Computed values

monoclinic WAl4 in Cm, uniaxial strain ∥ [001]: +0.5% / r2SCAN meta-GGA / volume 15.9 Å³/atom
2H-tin disulfide in P-3m1, +3% [11-20]/[1-100] shear strain / PBE+D3(BJ) / mean distance to the nearest neighbour 2.562 Å / shortest distance from S to its first shell of neighbours 2.562 Å / longest distance from S to its first shell of neighbours 2.603 Å
PbSnS2 in P4/mmm / PET-OMat-S (machine-learned potential) / volume 26.1 Å³/atom
zinc-blende AlAs in F-43m / r2SCAN meta-GGA / static dielectric constant 10.2; vs experimental value: static permittivity 10.06 (300 K)
hexagonal Ta3GeS4O in P-6m2 / GGA-PBEsol / density of states within about 0.2 eV of the Fermi level 0.373 states/eV per atom
Ge2InGaTe5 in R3m / DFT-LDA / volume 26.7 Å³/atom
rhombohedral ZrMoSiN in R3m / DFT-LDA / volume 13.7 Å³/atom
orthorhombic Pb11Bi in Pmm2, +1.6% [001] uniaxial strain, lateral dimensions fixed / GGA-PBEsol (remark: doubtful) / density of states within about 0.4 eV of the Fermi level 0.474 states/eV per atom
tetragonal zinc oxide (ZnO) in P4/nmm / PBE+D3(BJ) / density 5.040 g/cm³ / mean distance to the nearest neighbour 2.015 Å / lattice constant a 3.979 Å / lattice constant c 3.387 Å / mean distance from the Zn site to its 4 nearest neighbours 2.015 Å; vs experimental value: ZnO (hexagonal (6mm), P63mc): density 5.68 g/cm³ (single crystal)
Ge3Si5 in Pmm2, +2% biaxial strain in the (001) plane / Tersoff (force field) / volume 21.4 Å³/atom
rhombohedral RbBe2BO3F2 in R32 / HSE06@PBE / computed band gap 7.90 eV; vs experimental value: optical gap 8.18 eV (UV absorption edge)
monoclinic ordered Si0.5Ge0.5 in Cc, biaxial ε∥ = -2%, (010) plane / GGA-PBEsol (remark: doubtful: the gap is so narrow that the bands may be crossed or inverted) / computed band gap 0.12 eV; vs experimental value: Si0.5Ge0.5 (alloy, amorphous): optical gap 1.45 eV (film, hydrogenated a-Si,Ge:H, about 50 at.% Ge, glow discharge, Tauc plot)
orthorhombic PtNi6CuAl8 in Pmmm, uniaxial strain ∥ [001]: -1.5% / DFT-LDA / density of states within about 0.4 eV of the Fermi level 0.340 states/eV per atom / energy relative to the unstrained cell 0.501 meV/atom / uniaxial stress, positive in tension -1.196 GPa
K2NiF4-type barium orthostannate, biaxial ε∥ = -1.2%, (001) plane / GGA-PBE / volume 16.7 Å³/atom; vs experimental value: unstrained Ba2SnO4 (I4/mmm): volume 16.17 Å³/atom (diffraction)
trigonal ordered In0.5Ga0.5Bi in P3m1 / PBE+D3(BJ) / formation energy 0.09 eV/atom
Sr2ZnMoO6 in Fm-3m, +1.5% biaxial strain in the (110) plane / GGA-PBEsol / density 5.702 g/cm³ / mean distance to the nearest neighbour 2.097 Å / shortest distance from O to its first shell of neighbours 1.909 Å / longest distance from O to its first shell of neighbours 2.095 Å / strain normal to the (110) plane -1.214 %
monoclinic KH2PO3S in Cm, under biaxial strain of +3% in the (100) plane, other dimensions fixed / GGA-PBEsol / mean distance to the nearest neighbour 1.512 Å / shortest distance from K to its first shell of neighbours 2.887 Å / longest distance from K to its first shell of neighbours 3.257 Å
CdHgTe2 in R3m / PET-OMat-S (machine-learned potential) / lowest optical phonon at the zone centre (negative if imaginary) 24.10 cm⁻¹
cubic Y4PTe3 in Pm-3m / r2SCAN meta-GGA (remark: doubtful) / density of states within about 0.2 eV of the Fermi level 0.426 states/eV per atom
rock-salt magnesium oxide, biaxial ε∥ = +2.4%, (001) plane / PBEsol+D3(BJ) / volume 9.4 Å³/atom; vs experimental value: unstrained MgO (Fm-3m): volume 9.34 Å³/atom (296 K, diffraction)
NbVN2 in P-62m / GGA-PBEsol / density 7.448 g/cm³ / mean distance to the nearest neighbour 2.126 Å / lattice constant a 4.918 Å / lattice constant c 5.489 Å
tetragonal ordered PbZr0.5Ti0.5O3 in P4/mmm, initial space group P4/mmm / SevenNet-l3i5 (machine-learned potential) / volume 13.8 Å³/atom
orthorhombic Pt3GeSi in Cmcm, biaxial ε∥ = -1%, (001) plane / GGA-PBE / mean in-plane stress, positive in tension -1.636 GPa
InTe in I4/mcm, +3% biaxial strain in the (001) plane, other dimensions held / SevenNet-l3i5 (machine-learned potential) / energy relative to the unstrained cell 5.929 meV/atom / mean in-plane stress, positive in tension 0.853 GPa
trigonal W2MoReS8 in P3m1, +3% [1-100]/[0001] shear strain / r²SCAN+D3(BJ) / density of states within about 0.4 eV of the Fermi level 0.277 states/eV per atom / energy relative to the unstrained cell 0.886 meV/atom / shear stress 0.510 GPa
Fe3CoB2 in Fmm2, -0.8% biaxial strain in the (010) plane / DFT-LDA / net magnetic moment 0.84 μB/atom
Sn2GeSi in Pmm2, +1% biaxial strain in the (001) plane / PET-OMat-S (machine-learned potential) / volume 29.2 Å³/atom
rock-salt PbTe in Fm-3m / r2SCAN meta-GGA (remark: doubtful: it includes the strain energy of another functional's geometry) / formation energy -0.51 eV/atom; vs experimental value: formation enthalpy -70.6 kJ/mol, or -0.366 eV per atom (at 298 K)
orthorhombic ordered In0.25Al0.75As0.75Sb0.25 in Ima2 / SevenNet-0 (machine-learned potential) (remark: without LO-TO splitting) / highest zone-center phonon frequency 316 cm-1
Ga4Al4NP7 in Cm / HSE06@PBE / computed band gap 0.92 eV
BiGe2SbS5, free-standing 2D crystal, under an in-plane biaxial strain of +2.25% / r2SCAN meta-GGA (remark: doubtful) / ionization energy 5.79 eV
tetragonal NaCoMnF6 in P42nm / r2SCAN meta-GGA / largest spin moment on one atom 3.810 μB